Simulation summary

formula, symmetry, case, theory, remark, result, experiment
epsilon-indium monoselenide, P-6m2, "2D sheet, 2 monolayers", PBE+D3(BJ), -, electron affinity 4.56 eV, "InSe (layered, R3m): electron affinity = 4.45 eV (few layers)"
monoclinic AlBN₂, Cm, "(010)-oriented surface, 4.1 Å thick film", PBEsol, -, electron affinity 3.70 eV, -
zirconium diboride, -, "thin (11-20)-oriented layer, thickness ~9 Å, Nb replacing the outermost Zr atoms", r²SCAN+rVV10, -, density of states within about 0.2 eV of the Fermi level 0.269 states/eV per atom, -
trigonal MoWS₂Te₂, P3m1, "substitutional chromium impurity at the tungsten site, site fraction 1/4", HSE06, doubtful, calculated widest gap near the Fermi level 0.914 eV; calculated gap between filled and empty levels 0.914 eV, -
monoclinic BiNa₃O₄, P2/c, "substitutional zirconium impurity at the bismuth site, site fraction 1/4", r²SCAN, -, calculated widest gap near the Fermi level 2.300 eV; calculated gap between filled and empty levels 0.239 eV, "undoped BiNa3O4 (monoclinic, P2/c): band gap = 2.61 eV (powder)"
L12 Ni₃Ti, -, "(111)-oriented surface, 6.2 Å thick film", LDA, -, work function 5.15 eV, -
orthorhombic NiCo₃Si₈, Cmmm, "substitutional gold impurity at the cobalt site (site 2 of 2), site fraction 1/6", PET-OMat-S (machine-learned potential), -, substitution energy 2.05 eV, -
tetragonal MnCoSr₂O₅, P4/mmm, -, PBE, -, volume 12.6 Å³ per atom, -